At the DFT (r2SCAN) level, NaCuMnSe2 (space group P21/m) shows an average volume per atom of 20.8 Å³/atom.
At the DFT (r2SCAN) level, tetragonal Sr9Mn2Bi6O2 (space group P4mm) shows a magnetic moment of 0.00 Bohr magnetons per atom.
At the r2SCAN+U level, rhombohedral Fe2O3 (space group R-3) shows a maximum on-site magnetic moment of 3.99 μ_B, a magnetisation μ0M of 1.09 T and a lowest energy among non-FM spin configurations, referenced to FM of -162 meV per magnetic atom. In the lab, Fe2O3 (α, corundum, R-3c) shows an ordered moment of 5 μB (for Fe). In the lab, Fe2O3 (γ, spinel, Fd-3m) shows a saturation magnetisation of 0.5 T.
According to r2SCAN+rVV10, TlCoO2 (space group I-42d) has a maximum on-site magnetic moment of 2.52 μ_B, a magnetisation μ0M of 0.00 T, a modulus of the electron spin polarization P(EF) of 0.0 % and a lowest energy among non-FM spin configurations, referenced to FM of -294 meV per magnetic atom.
According to DFT (PBE), Y2Ta7Ir3B8 (space group Pmmm) has a crystal density of 13.47 g/cc, a formation energy ΔEcp relative to the most competing phases of 49 meV per atom, a cohesive energy of 7.63 eV/atom and a density of states at the Fermi level of 0.33 per eV per atom.
At the r2SCAN+rVV10 level, tetragonal LaMn2Ge2 (space group I4/mmm) shows a maximum on-site magnetic moment of 3.67 μ_B, a magnetisation μ0M of 0.00 T, a modulus of the electron spin polarization P(EF) of 0.0 % and a lowest energy among non-FM spin configurations, referenced to FM of -108 meV per magnetic atom. When LaMn2Ge2 (I4/mmm) is measured, the ordered moment is 3 μB (for Mn, 2 K, neutron diffraction) and the saturation moment per atom is 0.62 μB (single crystal, 0 K, magnetization).
According to DFT (r2SCAN), trigonal Ti4C3S (space group P3m1) (spin-paired calculation) has a calculated energy gap of 0.00 eV.
At the DFT (r2SCAN) level, orthorhombic PtSi (space group Pnma) shows a magnetic moment of 0.00 Bohr magnetons per atom.
At the DFT (PBE) level, cubic MgF2 (space group Fd-3m) shows a crystal density of 1.26 g/cc, a formation energy ΔEcp relative to the most competing phases of 134 meV per atom and a cohesive energy of 4.66 eV/atom. In the lab, MgF2 (P42/mnm) shows a density of 3.18 g/cm³ (Irtran 1) and a cohesive energy of 4.91 eV per atom (heats of formation).
According to hybrid DFT (HSE06), rhombohedral YAc2AlO6 (space group R-3) has an enthalpy of formation of -3.42 eV/atom.
According to hybrid DFT (HSE06), ThTi2O6 (space group C2/m) has a calculated minimum vertical gap between the valence and conduction bands of 4.95 eV.
At the DFT (r2SCAN) level, η-MgZn2 (space group P63/mmc) shows an enthalpy of formation of -0.17 eV/atom. Experimentally, it has a formation enthalpy of -32.7 kJ/mol (MgZn2 type (C14), 298 K).
According to DFT (r2SCAN), tetragonal BaPtSbF (space group P4/nmm) has a calculated energy gap of 0.00 eV.
At the r2SCAN+rVV10 level, orthorhombic Na5Mg2Mn5O14 (space group Cmcm) (remark: the magnetic order is undecided) shows a maximum on-site magnetic moment of 3.26 μ_B, a magnetisation μ0M of 0.00 T and a lowest energy among non-FM spin configurations, referenced to FM of -1 meV per magnetic atom.
According to DFT (r2SCAN), TmP5 (space group P21/m) (remark: 4f moments left out) has a magnetic moment of 0.00 Bohr magnetons per atom.
According to DFT (r2SCAN), tetragonal Sr3La2Al2O8(O2) (space group I4/mmm) has an average volume per atom of 13.1 Å³/atom.
At the G0W0@r2SCAN (with r2SCAN's spin-orbit coupling added) level, tetragonal ordered Cs0.2Rb0.8F (space group P4/m) shows a calculated minimum direct band gap (G0W0+SOC) of 10.28 eV and a calculated direct QP gap minus fundamental QP gap (G_0W_0, SOC included) of 0.00 eV.
At the rev-vdW-DF2 level, trigonal Ti2Br (space group P-3m1) shows a magnetic moment of 0.00 Bohr magnetons per atom.
According to DFT (r2SCAN), monoclinic KLiSi2O5 (space group P21) has a formation energy ΔEcp relative to the most competing phases of 14 meV per atom.
At the DFT (PBE) level, Cs2LuCl5 (space group Fddd) shows a magnetic moment of 0.00 Bohr magnetons per atom.
At the DFT (r2SCAN) level, Ta2ReCo (space group Fm-3m) shows an average volume per atom of 15.5 Å³/atom.
At the G0W0@r2SCAN, before the exciton level, cubic Fr2GeH6 (space group Fm-3m) shows a calculated G0W0 band gap without excitonic effects of 3.48 eV.
According to DFT (r2SCAN), tetragonal BaCdBiSb (space group I4/mmm) has a modulus of rigidity (G) of 24 GPa and a Young's modulus E of 59 GPa.
According to DFT (r2SCAN), monoclinic RbScCr2O8 (space group C2/m) has a magnetic moment of 0.00 Bohr magnetons per atom.